Calculated properties

| Formula | Symmetry | Case | Functional | Remark | Result | lab value |
|---|---|---|---|---|---|---|
| orthorhombic Co2CaGeN | Cmcm | - | r²SCAN | - | D_calc 6.01 g/cm3; decomposition energy ΔEd (compound minus competing phases) -1 meV atom⁻¹; cohesive energy of the solid 4.55 eV/atom; density of states at the Fermi level 0.32 per eV per atom | - |
| tetragonal Ba4SbAsO | I4mm | - | the RPA on formation and cohesion (on r2SCAN's orbitals) | - | atomisation energy per atom within the random phase approximation (RPA) 3.93 eV/atom | - |
| BaSrMgTeO6 | F-43m | - | r²SCAN | - | modulus of elasticity in shear 86 GPa; modulus of elasticity 212 GPa | - |
| Y2O2Se | P-3m1 | - | HSE06 | - | calculated minimum direct band gap 3.40 eV | - |
| Co2FeAl | Fm-3m | (210) surface | r²SCAN | - | specific surface energy 2.77 J m⁻² | - |
| orthorhombic VAgRb2Se4 | Fddd | - | GW (G0W0 from HSE06) | - | calculated band-gap energy 2.44 eV | - |
| hexagonal Ga3OsY2 (10-10) surface | P6_3/mmc | - | r²SCAN | - | specific surface energy 1.32 J m⁻² | - |
| orthorhombic VTi2O4 | Fdd2 | - | HSE06 | - | max. atomic moment 2.07 μB; saturation magnetization 0.77 T | - |
| KZnSb | P-6m2 | - | HSE06 | - | calculated band-gap energy 1.19 eV | - |
| NaBaScSi2O7 | P21/m | - | r²SCAN | - | D_calc 3.87 g/cm3; decomposition energy ΔEd (compound minus competing phases) -1 meV atom⁻¹; cohesive energy of the solid 6.23 eV/atom | - |
| orthorhombic TiAsTe | Immm | - | r2SCAN+DMFT at 600 K with a fixed double counting | - | smaller of the magnetic-ion shares of the valence and conduction band edge states in DMFT, taken as 0 when no gap exists or a wide band sets it 0.00 % | - |
| Mg2RuO4 | P4122 | - | r²SCAN | - | magnetic moment per atom 0.00 Bohr magnetons per atom | - |
| monoclinic In2S3 (010) surface | Cc | - | r²SCAN | - | specific surface energy 0.44 J m⁻² | - |
| monoclinic Ti2CrF9 | C2 | - | r2SCAN+U | - | magnetic moment per atom 0.08 Bohr magnetons per atom | - |
| monoclinic TcCu2I6 (001) surface | P2_1/c | - | r²SCAN | - | specific surface energy 0.04 J m⁻² | - |
| orthorhombic MgBa4Si2N6 | Fddd | - | diffusion Monte Carlo on cohesion (with LDA's fixed nodes, against r2SCAN+rVV10) | - | cohesive energy correction ΔE_coh from diffusion quantum Monte Carlo -0.24 eV/atom | - |
| Ba8P5H | I-4 | (100) surface | r2SCAN+rVV10 | perhaps lowered by a distortion | specific surface energy 0.80 J m⁻² | - |
| RaSiN2 | Cmce | - | AFQMC on cohesion (with the RPA's size correction) | - | atomisation energy per atom calculated with AFQMC 5.248 eV/atom; fraction of the cohesive energy due to electron correlation 43 % | - |
| Magnéli phase V8O15 | - | - | r2SCAN+U | - | formation energy -2.48 eV/atom | formation enthalpy = -5490 kJ/mol, or -2.474 eV/atom (powder, 298.15 K, combustion calorimetry) |
| CuHgTe2 | I-42d | (100) surface | r2SCAN+rVV10 | - | specific surface energy 0.46 J m⁻² | - |
| monoclinic KCuPO4·H2O | P2_1/c | - | r2SCAN+U | - | mean atomic volume 11.9 A^3/atom | volume = 11.99 Å³/atom (diffraction) |
| trigonal Al3Fe4Ti2 | P-3m1 | - | r²SCAN | - | D_calc 5.87 g/cm3; decomposition energy ΔEd (compound minus competing phases) 22 meV atom⁻¹; cohesive energy of the solid 4.61 eV/atom; density of states at the Fermi level 0.17 per eV per atom | - |
| CdZnSn2Sb4 | I-4 | - | vdW-DF-cx | - | mean atomic volume 32.9 A^3/atom | - |
| triclinic NiN4H10S2O8 | P-1 | - | r2SCAN+rVV10 | - | bulk modulus B0 53 GPa | - |
| rhombohedral Y2S3 | R-3c | - | diffusion Monte Carlo on cohesion (with LDA's fixed nodes, against r2SCAN) | - | cohesive energy correction ΔE_coh from diffusion quantum Monte Carlo 0.10 eV/atom | - |
| Ti2SnC MAX phase | P63/mmc | - | r²SCAN | - | mean atomic volume 14.9 A^3/atom | - |
| tetragonal AlFe2AgTe4 | I-42m | - | r2SCAN+rVV10 | - | max. atomic moment 3.28 μB; saturation magnetization 0.00 T; ferromagnetic stabilization energy relative to the lowest competing magnetic order -125 meV per magnetic atom | - |
| LuMoO4 | C2/c | - | r2SCAN+U | - | D_calc 7.90 g/cm3; decomposition energy ΔEd (compound minus competing phases) -13 meV atom⁻¹ | - |
| tetragonal BiBa4AsO | I4mm | - | the RPA on the volume (on r2SCAN's orbitals) | - | RPA atomic volume 35.01 A^3/atom | - |
| LiCuIn2S4 | I-4 | - | HSE06 | - | calculated band-gap energy 2.00 eV | - |
| hexagonal AlTi4C3 (10-11) surface | P6_3/mmc | - | r²SCAN | - | specific surface energy 2.32 J m⁻² | - |
| rhombohedral GaFe3Li4O8 | R-3m | - | r²SCAN | - | modulus of elasticity in shear 79 GPa; modulus of elasticity 197 GPa | - |